First-principles data

Compound; Space group; System; Functional; Remark; Result; lab value
1T-VSe2; -; -; PBEsol+DMFT; -; "maximum dynamically screened moment of a d shell in the paramagnetic state 0.650 μ_B; maximum instantaneous local moment of a d shell 1.945 μ_B"; -
Ag2Cr2SnS6; C2/m; -; HSE06; -; calculated electronic band gap 1.92 eV; -
ZnN6; #5; -; HSE06; doubtful; formation enthalpy 0.48 eV atom⁻¹; ZnN6 (phase not stated): formation enthalpy 52 kcal/mol, or 0.322 eV/atom (298.15 K)
(010)-oriented C54 RuAl2 surface; -; 6.0 Å slab; r²SCAN; -; calculated electronic band gap 0.00 eV; bulk RuAl2 (Fddd): band gap 0.3 eV (polycrystal, 95% dense, Arrhenius fit of resistivity above 500 K)
NbMoS2Se2; C2/m; sheet, 2 layers; HSE06+D3(BJ); -; electron work function 6.03 eV; -
HfSnTaSe6; #146; -; revTPSS; -; DOS within ~0.4 eV of E_F 0.255 states/eV per atom; -
inverse Heusler Mn2CoGe; -; Ni on the Ge site (Ni_Ge), 1 in every 8 substituted; PBEsol; doubtful; "cell spin magnetic moment 20.17 μ_B; largest atomic spin magnetic moment 2.860 μ_B"; -
Hf2Zr2TaS10; #164; neutral Zr vacancy (V_Zr), supercell of 45 atoms; r2SCAN+D3(BJ); -; DOS within ~0.4 eV of E_F 0.365 states/eV per atom; -
Ca3SnF2; Cmcm; neutral Sn vacancy, 24-atom cell, from the pure elements; r2SCAN+D3(BJ); -; defect formation enthalpy ΔH_f 4.16 eV; -
NbNi2Al; P4/mmm; (110) surface, 5.9 Å film; HISS; -; electron work function 4.36 eV; -
Ni2GaSi; #123; Co on the Ni site (Co_Ni), 1 in every 16 substituted; LDA; doubtful: it includes the strain energy of another functional's geometry; substitutional energy -0.15 eV; -
Au8In; #12; neutral C in an interstitial position (C_i), supercell of 27 atoms; r²SCAN; -; DOS within ~0.4 eV of E_F 0.280 states/eV per atom; -
Cs3Rb2I5; -; (100) slab, slab thickness ca. 8 Å, Miller indices {211} in the underlying cubic lattice, K substitution at the outermost Cs positions; PBEsol; -; conduction band minimum below the vacuum level 2.24 eV; -
AtCl3; #36; -; HSE06+D3(BJ); doubtful: it relaxed to a cell whose proportions differ from the given one's by over 8%; compression modulus 13 GPa; -
ZrZn3; #221; -; LDA; -; DOS within ~0.4 eV of E_F 0.661 states/eV per atom; -
(110)-oriented Ni4Si surface; #87; 7.7 Å slab; HSE06; doubtful: it includes the strain energy of another functional's geometry; γ_surf 2.36 J m-2; -
Y2ZnO4; #12; Bi on the Y site (Bi_Y) (site 2 of 2), 1 in every 8 substituted; WC; doubtful: it includes the strain energy of another functional's geometry; substitutional energy 6.76 eV; -
EuCrO3; #62; -; CHGNet 0.3.0 (machine-learned potential); not the ground state; volume 11.8 Å^3/atom; -
VIr3; P63/mmc; (0001) surface, 8.6 Å film; MS-B86bl; -; DOS within ~0.2 eV of E_F 0.832 states/eV per atom; -
famatinite-type Cu3AsSe4; -; Cd on the Cu site (Cd_Cu) (site 1 of 2), 16.7% Cd doping; r²SCAN; -; "lattice parameter a 5.708 Å; c-axis length 11.08 Å; ⟨d⟩ from the doped site to its 4 NNs 2.656 Å; ΔV_atom/V_atom 5.456 %"; -
(110)-oriented Hf3CuC surface; #63; 9.5 Å slab; PET-OMAD-S (machine-learned potential); -; γ_surf 2.24 J m-2; -
Cs3HSe2O8; C2/m; P substituting for O (site 2 of 3), 12.5% P; mBJ; -; "calculated widest band gap in the vicinity of the Fermi level 3.189 eV; calculated HOMO-LUMO energy gap ΔE_HL 3.189 eV"; -
Au4In3Sn3Sb2; #8; neutral Sb antisite on the Au site (Sb_Au) (next to 5 In and 3 Sb), relative to the pure elements, supercell of 36 atoms; mBEEF; doubtful: it includes the strain energy of another functional's geometry; defect formation enthalpy ΔH_f 1.40 eV; -
CdHg4Se2Te3; #160; -; MACE-MPA-0 (machine-learned potential); without LO-TO splitting; highest phonon wavenumber at q = 0 (without LO–TO splitting) 156 cm^-1; -